At the LDA level, the (001) face of low cristobalite (SiO₂) (5.3 Å thick layer) shows a theoretical minimum direct band gap of 3.285 eV. Experimentally, bulk SiO2 (P42/mnm) has an optical gap of 8.75 eV (single crystal, 290 K, optical absorption threshold).
At the HSE06@PBE level, the (110) face of cubic AlN in F4̄3m (7.8 Å thick layer) shows a theoretical minimum direct band gap of 4.041 eV. As measured, AlN (F-43m) has a smallest direct gap of 5.93 eV (film, spectroscopic ellipsometry).
At the HSE06@PBE level, the (110) face of monoclinic In₂Si₂O₇ in C2/m (15.7 Å thick layer) shows a theoretical minimum direct band gap of 4.080 eV.
According to PBE+D3(BJ), trigonal Hf₂ZrS₆ in P3̄1m has a length of lattice vector a of 6.252 angstrom, a lattice parameter c of 5.742 angstrom, a density ρ of 5.471 g cm⁻³, an average nearest-neighbor distance of 2.538 angstrom and an avg. interlayer spacing of 5.742 angstrom.
At the PBE level, Al(Cd) in trigonal ordered Cd₀.₅Hg₀.₅Se in P3m1 (on 1 of 9 sublattice sites) (remark: doubtful: it includes the strain energy of another functional's geometry) shows a substitution energy of -0.05 eV.
At the SCAN level, I substituting for Se in PdSe2 in Pa-3 (1 in 16) (remark: doubtful: it includes the strain energy of another functional's geometry) shows a substitution energy of 0.76 eV.
According to BLYP, trigonal ordered In₀.₇₅Ga₀.₂₅N in P3m1 has an average volume per atom of 15.6 Å³ per atom.
According to PBE0@PBE, the (112̄0) face of trigonal Zn₂PI in P3m1 (6.0 Å thick layer) has a theoretical minimum direct band gap of 3.718 eV.
According to LDA, the (010) surface of NaLiSb2Se4 in Cm (11.5 Å film) (remark: doubtful: it includes the strain energy of another functional's geometry) has a surface energy σ of 0.31 J/m^2.
At the PBE level, neutral V(O) in tetragonal CuO in P4₂/mmc (supercell size: 32 atoms) shows a DOS near E_F (about ±0.4 eV) of 0.590 states/eV per atom.
At the PBEsol level, the (010) surface of IrCuGe2 in Pnnm (9.8 Å film) shows a DOS near E_F (about ±0.2 eV) of 0.550 states/eV per atom.
According to rSCAN, a slab cut parallel to the (110) plane of NbRh (~8 Å thick) has a DOS near E_F (about ±0.2 eV) of 1.102 states/eV per atom.
At the PBEsol level, the (110) face of tetragonal RuFe₂Ni₃ in P4/mmm (3.5 Å thick layer) shows a net magnetization of 1.24 μB per atom.
According to PW91, monoclinic ordered Ta₀.₅Nb₀.₅N in Cm has a DOS near E_F (about ±0.4 eV) of 0.092 states/eV per atom.
At the AM05 level, the (11-20) surface of NaBiSSe in R3m (6.1 Å film) shows a theoretical minimum direct band gap of 0.699 eV.
According to HSE06, Ag2Cr3S6Te in P-62m has a net magnetization of 0.33 μB per atom.
According to PBE, tetragonal HfN in I4/mmm has a (ρλ)_c of 6.592 10⁻¹⁶ Ω m².
According to PBE, the (100) face of tetragonal ordered Sn₀.₅Si₀.₅O₂ in P4̄2₁m (8.9 Å thick layer) has an ionisation energy of 7.17 eV.
At the r²SCAN level, the (100) face of polar orthorhombic ZrO₂ (5.3 Å thick layer) shows a surface energy σ of 1.33 J/m^2. When ZrO2 (monoclinic, P21/c) is measured, the mean surface energy is 3.4 J/m² (surface enthalpy, anhydrous surface, averaged over facets, calorimetry on nanoparticles).
According to r²SCAN, monoclinic Hf₅N₅O₂ in C2/m has a length of lattice vector a of 10.35 angstrom, a b of 3.051 angstrom, a lattice parameter c of 9.062 angstrom, a density ρ of 11.98 g cm⁻³, an average nearest-neighbor distance of 2.160 angstrom and a lattice parameter β (conventional cell) of 105.5 deg.
At the RPBE level, neutral S(Se) (site 2 of 2) in a sheet of Mo₃S₄Se₂ (supercell size: 27 atoms) (remark: doubtful) shows an electron affinity χ of 3.83 eV.
At the HSE06@PBE level, monoclinic ordered Ta₀.₂₅Nb₀.₇₅NO in Cm shows a theoretical band gap of 3.01 eV.
According to r²SCAN, a two-dimensional (2D) nanosheet of ordered InTe₀.₅Se₀.₂₅S₀.₂₅ has a ΔE_mix vs. isostructural 2D In₄Se₃S and 2D In₄Te₃S of -0.283 meV per atom.
At the r2SCAN+D3(BJ) level, a two-dimensional (2D) nanosheet of h-GaTe (thickness 1 layer) shows an electron affinity χ of 3.74 eV.